Crystal	Space group	System	Method	Remark	Result	expt.
MgCd4Se2Te3	No. 160	-	PET-OMat-S (machine-learned potential)	without LO-TO splitting	highest optical phonon frequency at Γ 262 cm⁻¹	-
CsAcO2	No. 194	-	r2SCAN	-	calculated min. direct gap 3.290 eV	-
cubic double perovskite Sr2AlNbO6	-	under biaxial strain of +1% in the (110) plane, other dimensions fixed	r2SCAN	without LO-TO splitting	highest optical phonon frequency at Γ 826 cm⁻¹	-
CaLaIrZn	Amm2	-	PBEsol	-	lowest zone-center optical phonon frequency (negative if imaginary) 78.42 cm⁻¹; dimensionless electron–phonon coupling λ_el-ph 0.412; electronic mean free path ℓ at room temperature 4.806 nm	-
MgCdTe2	No. 115	under biaxial strain of +2.4% in the (001) plane, other dimensions fixed	GW (G0W0@r2SCAN)	-	calculated energy gap 2.46 eV	-
MgZn4Se4Te	No. 8	-	r2SCANh+SOC	-	calculated min. direct gap 2.229 eV	-
BiIn2SbTe6	Pm	+1.5% biaxial strain in the (001) plane	r2SCAN+D3(BJ)	-	energy relative to the unstrained structure 3.242 meV atom⁻¹; mean biaxial stress (tension positive) 1.039 GPa	-
CaZrSe2	P63/mmc	-	r2SCAN	-	ΔE_f -1.76 eV per atom	-
InB4P2Sb3	No. 160	at a pressure of 4 GPa	r2SCAN	-	electronic density of states near the Fermi level (within about 0.2 eV) 0.084 states/eV per atom	-
Ca2SnGeSe4	No. 10	biaxially strained by -0.75% in the (001) plane	r2SCAN	without LO-TO splitting	highest optical phonon frequency at Γ 223 cm⁻¹	-
wurtzite CdO	P63mc	+2% uniaxial strain along [1-100]	r2SCAN	-	cell parameter along the c axis 5.552 angstrom; density 6.490 g/cm³; mean NN distance 2.198 angstrom; minimum distance from Cd to its nearest neighbors 2.198 angstrom; maximum first-shell bond length around cadmium 2.241 angstrom; mean lateral strain ε_lat -1.104 %	unstrained CdO (Fm-3m): density = 8.15 g/cm³ (293 K, crystalline)
La2Ge2Te	R-3m	-	PBEsol	-	incompressibility 64 GPa	-
InSe	C2/m	-	r2SCAN+D3(BJ)	doubtful: it relaxed to a cell whose proportions differ from the given one's by over 8%; without LO-TO splitting	highest optical phonon frequency at Γ 222 cm⁻¹	InSe (γ (3R), R3m): highest zone-centre phonon = 225 cm⁻¹ (single crystal, A1 nonpolar mode, Raman scattering)
VMo3	No. 71	-	HSE03	without LO-TO splitting	highest optical phonon frequency at Γ 300 cm⁻¹	-
CdGa2Se4	No. 111	-	TM	-	ΔE_f -0.57 eV per atom	-
VNbMo6	No. 123	-	PBEsol	without LO-TO splitting	highest optical phonon frequency at Γ 282 cm⁻¹	-
La2TiNbGe2	No. 115	under biaxial strain of +2% in the (001) plane, other dimensions fixed	MACE-MPA-0 (machine-learned potential)	-	lowest zone-center optical phonon frequency (negative if imaginary) 63.25 cm⁻¹	-
Pb2SiGe2	No. 8	-	PET-OMat-S (machine-learned potential)	-	ΔE_f 0.26 eV per atom	-
Ga4AlSb2As3	No. 160	-	HSE06	-	calculated min. direct gap 0.213 eV	-
RbLiSnCl6	P312	-	HSE06	-	calculated energy gap 4.47 eV	-
Zr3As	No. 223	-	LDA	-	cell volume per atom 19.2 Å^3/atom	-
Mg2FeH6	No. 225	at a pressure of 5 GPa	PBEsol	-	cell volume per atom 6.7 Å^3/atom	Mg2FeH6 (Fm-3m) at ambient pressure: volume = 7.38 Å³/atom (diffraction)
NaAg3HfS4	No. 215	-	LDA	-	cell volume per atom 23.2 Å^3/atom	-
β-Sn	I41/amd	+3% uniaxial strain along [110]	TPSS	-	electronic density of states near the Fermi level (within about 0.2 eV) 0.496 states/eV per atom; mean magnitude of the group velocity on the Fermi surface 12.69 10⁵ m/s	-
Al2NP	No. 31	-	r2SCAN	without LO-TO splitting	highest optical phonon frequency at Γ 641 cm⁻¹	-
Fr2WOCl5	No. 107	at a pressure of 8 GPa	r2SCAN	-	cell parameter a 6.585 angstrom; cell parameter along the c axis 9.828 angstrom; density 6.414 g/cm³; mean NN distance 2.443 angstrom; minimum distance from Fr to its nearest neighbors 3.296 angstrom; maximum first-shell bond length around francium 3.393 angstrom	-
CsGeFBr2	No. 11	-	HSE06	-	cell volume per atom 32.3 Å^3/atom	-
Pd4In3GaSn4	P-43m	-	HSE06	-	ΔE_f -0.51 eV per atom	-
BaMgC4	Cmmm	-	r2SCAN	-	ΔE_f 0.19 eV per atom	-
TiNb3C2N2	No. 139	-	HSE12s	-	electronic density of states near the Fermi level (within about 0.2 eV) 0.335 states/eV per atom	-
MgCd2SeTe2	No. 8	at a pressure of 8 GPa	DD-r2SCANH	-	calculated energy gap 2.71 eV	-
Cr3Si-type Mo3Sn	-	-	r2SCAN	-	incompressibility 231 GPa	-